{"compound": "Al4C4FeMnMo6", "space_group": "Cm, No. 8", "method": "DFT-PBEsol", "volume [A^3/atom]": 12}
{"compound": "CrSbS3", "space_group": "Pnma", "system": "(001) surface, 12.5 Å film", "method": "DFT-HSE06", "nearest-neighbor distance averaged over all atoms [Å]": 2.424, "z_max − z_min of the slab's atomic positions [Å]": 12.01, "closest atom–atom distance [Å]": 2.348}
{"compound": "indium gallium zinc oxide (InGaZnO4)", "space_group": "R3m, No. 160", "system": "W substituting for In (W_In), sublattice concentration 1/4", "method": "DFT-r2SCAN", "computed largest energy gap near the Fermi level [eV]": 1.841, "computed electronic gap between occupied and empty levels [eV]": 0.000, "observed": "undoped InGaZnO4 (R-3m): band gap = 3.27 eV (powder, optical gap)"}
{"compound": "CsPdTe", "space_group": "C2/m", "system": "(010) surface, 9.1 Å film", "method": "DFT-r2SCAN", "nearest-neighbor distance averaged over all atoms [Å]": 2.907, "z_max − z_min of the slab's atomic positions [Å]": 7.638, "closest atom–atom distance [Å]": 2.531}